Computed values

| Formula | Symmetry | System | experiment | Theory | Remark | Result |
|---|---|---|---|---|---|---|
| Cr$_3$O$_8$ | P2$_1$/c | - | - | r²SCAN+U | - | formation energy -1.65 eV per atom |
| F$_4$O$_2$P$_2$ | Cm | - | - | r²SCAN+D4 | - | formation energy -2.42 eV per atom |
| CrF$_6$PdRb | Amm2 | - | - | r²SCAN+U | - | volume 16.0 Å³ per atom |
| Pb$_5$Rh$_4$ | Fmmm | - | volume 20.69 Å³/atom (diffraction) | DFT-r2SCAN | - | volume 21.2 Å³ per atom |
| LuO$_8$TaVY | I-4 | gap: HSE06, wavelength: 589, thickness: 500 | - | DFT-r2SCAN | - | calculated Kane energy of the transition across the least direct gap 0.12 eV |
| CaFe$_2$LaO$_6$ | R-3 | - | - | r²SCAN+U | the magnetic order is undecided | largest atomic moment 3.89 μB; magnetisation 0.41 T; lead of parallel spins over the best other order -49 meV per magnetic atom |
| GaSbTe | Pmc2$_1$ | - | - | rev-vdW-DF2 | - | exfoliation energy 14.8 meV/Å² |
| Gd$_2$LiRbS$_4$ | Cmcm | - | - | r²SCAN+rVV10 | - | calculated band gap 2.21 eV |
| As$_2$Mn$_3$Ni$_3$Sb | P-62m | - | - | DFT-r2SCAN | the magnetic order is undecided | magnetic moment 1.31 μB per atom |
| AgCl$_5$Cs$_2$Pd | P4/mmm | - | - | DFT-r2SCAN | - | density 4.04 g/cm³; energy above competing phases -13 meV/atom; cohesive energy 3.09 eV/atom |
| monoclinic dysprosium sesquioxide | - | compare: structure | Dy2O3 (Ia-3): volume 15.01 Å³/atom (diffraction), formation enthalpy -446 kcal/mol (298 K) | DFT (LDA) | 4f levels left out | volume in LDA 13.07 Å³ per atom; formation energy in LDA -3.920 eV per atom |
| diantimony trisulfide | Pnn2 | - | Sb2S3 (Pnma): cohesive energy 3.12 eV per atom (heats of formation); Sb2S3 (stibnite, Pnma): density 4.56 g/cm³ | DFT-r2SCAN | - | density 3.98 g/cm³; energy above competing phases 27 meV/atom; cohesive energy 3.07 eV/atom |
| CCaN$_2$Si$_2$ | Cc | - | - | DFT-r2SCAN | - | volume 11.6 Å³ per atom |
| Be$_{11}$C$_4$N$_2$ | C2/m | - | - | r²SCAN+rVV10 | - | energy above competing phases 48 meV/atom |
| Mg3Cr2ReO8 | P-4m2 | - | - | DFT-r2SCAN | - | formation energy -2.26 eV per atom |
| F$_5$Mn$_2$ | P-1 | - | F5Mn2 (phase not stated): density 3.93 g/cm³ (powder, X-ray density from the cell, X-ray diffraction) | r²SCAN+U | - | density 3.89 g/cm³; energy above competing phases 21 meV/atom |
| thallium triborate | C2/c | - | - | r²SCAN+rVV10 | - | formation energy -2.37 eV per atom |
| BiO$_7$ReTe | P2$_1$ | - | - | DFT-r2SCAN | - | formation energy -1.46 eV per atom |
| spinel MnSe$_4$Yb$_2$ | - | - | - | DFT-r2SCAN | - | formation energy -1.58 eV per atom |
| (CH3N2S)(SCN) | P1 | - | - | r²SCAN+D4 | - | magnetic moment 0.00 μB per atom |
| LaNi$_2$Sn$_2$ | I4/mmm | spin-unpolarized | - | DFT-r2SCAN | - | density 8.01 g/cm³; cohesive energy 4.51 eV/atom; states at Fermi level 0.664 per eV per atom |
| OsReThP2 | No. 129 | - | - | DFT-r2SCAN | - | magnetic moment 0.00 μB per atom |
| K2ScCrO4 | R-3m | - | - | r²SCAN+U | the magnetic order is undecided | magnetic moment 0.38 μB per atom |
| Al$_2$Mn$_2$Pt | C2/m | - | - | r²SCAN+rVV10 | - | volume 14.0 Å³ per atom |